According to r2SCAN, InS (Pnnm) (-0.5% isotropic strain within the (001) plane) has a unit cell dimension a of 4.672 Å, a b of 10.62 Å, a unit-cell edge length c of 3.972 Å, a density of 4.951 g cm⁻³, an average nearest-neighbor distance of 2.519 Å and a shortest S nearest-neighbour distance of 2.519 Å. In experiments on InS (orthorhombic, Pnnm), a = 4.451, b = 10.65, c = 3.946 Å (single crystal, 275 K, single-crystal X-ray diffraction, on the paper's own axes). In experiments on unstrained InS (orthorhombic, Pnnm), the density is 5.2 g/cm³ (298 K).
At the r2SCAN level, BeCd3S4 (P-43m) shows a unit cell dimension a of 5.615 Å, a density of 4.450 g cm⁻³, an average nearest-neighbor distance of 2.298 Å and a Cd–neighbour distance averaged over the 4 closest atoms of 2.537 Å.
At the HSE06 level, hexagonal Mg3BN3 (+1% isotropic strain within the (11-20) plane) shows a unit cell dimension a of 3.549 Å, a unit-cell edge length c of 16.19 Å, a density of 2.387 g cm⁻³, an average nearest-neighbor distance of 1.744 Å, a shortest Mg nearest-neighbour distance of 2.039 Å and a maximum first-shell Mg–neighbour separation r_max of 2.147 Å. Experimentally, Mg3BN3 (hexagonal, Mg3BN3(I), low-pressure phase, P63/mmc) has a density of 2.4 g/cm³ (calculated from lattice parameters). Experimentally, unstrained Mg3BN3 (P63/mmc) has a = 3.545, c = 16.035 Å (diffraction).
At the r2SCAN level, K2Li2SeTe (P4mm) (+2.4% uniaxial strain along [110]) shows a unit cell dimension a of 4.721 Å, a unit-cell edge length c of 7.427 Å, a density of 2.996 g cm⁻³, an average nearest-neighbor distance of 2.953 Å, a shortest Te nearest-neighbour distance of 2.826 Å and a maximum first-shell Te–neighbour separation r_max of 2.826 Å.
According to PBEsol, LaScPt2Zn (F222) has a unit cell dimension a of 5.721 Å, a b of 5.731 Å, a unit-cell edge length c of 12.36 Å, a density of 10.48 g cm⁻³, an average nearest-neighbor distance of 2.767 Å and a La–neighbour distance averaged over the 8 closest atoms of 3.167 Å.
According to r2SCAN, Ag2Al2STeSe2 (C2) (+1% biaxial strain in the (001) plane) has a unit cell dimension a of 12.52 Å, a b of 6.068 Å, a unit-cell edge length c of 5.996 Å, a density of 4.817 g cm⁻³, an average nearest-neighbor distance of 2.422 Å and a shortest Ag nearest-neighbour distance of 2.552 Å.
At the r2SCAN level, ordered BeS0.5Se0.5 (I-42d) (at 5 gigapascals) shows a unit cell dimension a of 4.934 Å, a unit-cell edge length c of 9.863 Å, a density of 3.570 g cm⁻³, an average nearest-neighbor distance of 2.111 Å, a shortest Se nearest-neighbour distance of 2.190 Å and a maximum first-shell Se–neighbour separation r_max of 2.190 Å.
According to PBEsol, DyIrSi3 (I4mm) has a unit cell dimension a of 4.137 Å, a unit-cell edge length c of 9.798 Å, a density of 8.692 g cm⁻³, an average nearest-neighbor distance of 2.474 Å, a shortest Ir nearest-neighbour distance of 2.318 Å and a maximum first-shell Ir–neighbour separation r_max of 2.347 Å.
At the r2SCAN level, Zr2Si (I4/mcm) shows a unit cell dimension a of 6.628 Å, a unit-cell edge length c of 5.299 Å, a density of 6.007 g cm⁻³, an average nearest-neighbor distance of 2.768 Å, a shortest Si nearest-neighbour distance of 2.649 Å and a maximum first-shell Si–neighbour separation r_max of 2.828 Å. In the lab, it shows a = 6.581, c = 5.372 Å (diffraction) and a density of 5.99 g/cm³ (tetragonal, theoretical density).
At the r2SCAN level, SrPbSn2O6 (R3) (-1.6% [0001] uniaxial strain) shows a unit cell dimension a of 5.597 Å, a unit-cell edge length c of 16.59 Å, a density of 6.953 g cm⁻³, an average nearest-neighbor distance of 2.136 Å, a shortest Pb nearest-neighbour distance of 2.372 Å and a maximum first-shell Pb–neighbour separation r_max of 2.372 Å.
At the r2SCAN level, CaBi2SnO6 (R3) shows a unit cell dimension a of 5.890 Å, a unit-cell edge length c of 14.80 Å, a density of 7.536 g cm⁻³, an average nearest-neighbor distance of 2.141 Å, a shortest Bi nearest-neighbour distance of 2.249 Å and a maximum first-shell Bi–neighbour separation r_max of 2.602 Å.
At the r2SCAN level, SrSi2-type BaSi2 shows a unit cell dimension a of 6.736 Å, a density of 4.205 g cm⁻³ and an average nearest-neighbor distance of 2.765 Å. As measured, it has a = 6.715 Å (SrSi2 type). As measured, BaSi2 (orthorhombic BaSi2 type, Pnma) has a density of 3.68 g/cm³.
At the r2SCAN level, ZrSiC2 (P3m1) (+2.4% isotropic strain within the (0001) plane) shows a unit cell dimension a of 3.459 Å, a unit-cell edge length c of 5.274 Å, a density of 4.354 g cm⁻³, an average nearest-neighbor distance of 1.963 Å, a shortest Si nearest-neighbour distance of 1.845 Å and a maximum first-shell Si–neighbour separation r_max of 2.055 Å.
According to r2SCAN, K2NaH2F (Cm) (-1.2% isotropic strain within the (001) plane) has a unit cell dimension a of 19.14 Å, a b of 3.680 Å, a unit-cell edge length c of 6.549 Å, a density of 1.866 g cm⁻³, an average nearest-neighbor distance of 2.526 Å and a shortest K nearest-neighbour distance of 2.581 Å.
According to r2SCAN, Ni2Ge (Pmmn) has a unit cell dimension a of 2.842 Å, a b of 3.816 Å, a unit-cell edge length c of 6.500 Å, a density of 8.954 g cm⁻³ and an average nearest-neighbor distance of 2.323 Å.
At the r2SCAN level, TaIrRhZn (Imm2) shows a unit cell dimension a of 4.097 Å, a b of 4.101 Å, a unit-cell edge length c of 6.984 Å, a density of 15.32 g cm⁻³, an average nearest-neighbor distance of 2.692 Å and a Ta–neighbour distance averaged over the 12 closest atoms of 2.761 Å.
At the HSE06 level, ordered Ge0.625Si0.375 (Cm) (-2% isotropic strain within the (010) plane) shows a unit cell dimension a of 12.83 Å, a b of 3.987 Å, a unit-cell edge length c of 6.701 Å, a density of 4.401 g cm⁻³, an average nearest-neighbor distance of 2.374 Å and a shortest Si nearest-neighbour distance of 2.361 Å.
According to r2SCAN, VNi6Bi (P4/mmm) has a unit cell dimension a of 3.659 Å, a unit-cell edge length c of 7.327 Å, a density of 10.36 g cm⁻³, an average nearest-neighbor distance of 2.485 Å, a shortest Bi nearest-neighbour distance of 2.587 Å and a maximum first-shell Bi–neighbour separation r_max of 2.734 Å.
According to HSE06, MgHgZn2S4 (R3m) (-2.4% biaxial strain in the (0001) plane) has a unit cell dimension a of 3.864 Å, a unit-cell edge length c of 39.72 Å, a density of 4.695 g cm⁻³, an average nearest-neighbor distance of 2.372 Å, a shortest Mg nearest-neighbour distance of 2.406 Å and a maximum first-shell Mg–neighbour separation r_max of 2.445 Å.
At the r2SCAN+D3(BJ) level, Sb2SnSe5 (P1) (-2.4% isotropic strain within the (001) plane) shows a unit cell dimension a of 6.387 Å, a b of 6.683 Å, a unit-cell edge length c of 7.064 Å, a density of 4.848 g cm⁻³, an average nearest-neighbor distance of 2.557 Å and a shortest Sn nearest-neighbour distance of 2.535 Å.
At the r2SCAN+D3(BJ) level, Al2NP (R3m) shows a unit cell dimension a of 3.442 Å, a unit-cell edge length c of 17.30 Å, a density of 2.776 g cm⁻³, an average nearest-neighbor distance of 2.018 Å, a shortest P nearest-neighbour distance of 2.237 Å and a maximum first-shell P–neighbour separation r_max of 2.327 Å.
At the PBEsol level, Ag2SrO2 (C2/c) (remark: doubtful) shows a unit cell dimension a of 8.006 Å, a b of 7.998 Å, a unit-cell edge length c of 6.473 Å and a Sr–neighbour distance averaged over the 4 closest atoms of 2.501 Å.
According to r2SCAN, ZrAgAl (P-6m2) (-0.75% uniaxial strain along [0001]) has a unit cell dimension a of 4.512 Å, a unit-cell edge length c of 3.162 Å, a density of 6.732 g cm⁻³, an average nearest-neighbor distance of 2.753 Å, a shortest Ag nearest-neighbour distance of 2.605 Å and a maximum first-shell Ag–neighbour separation r_max of 2.605 Å.
At the r2SCAN+D3(BJ) level, NiSe2 (P-3m1) shows a unit cell dimension a of 3.541 Å, a unit-cell edge length c of 4.963 Å, a density of 6.675 g cm⁻³, an average nearest-neighbor distance of 2.380 Å, a shortest Ni nearest-neighbour distance of 2.380 Å and a maximum first-shell Ni–neighbour separation r_max of 2.380 Å. When NiSe2 (pyrite, Pa-3) is measured, the density is 6.792 g/cm³ (powder, X-ray).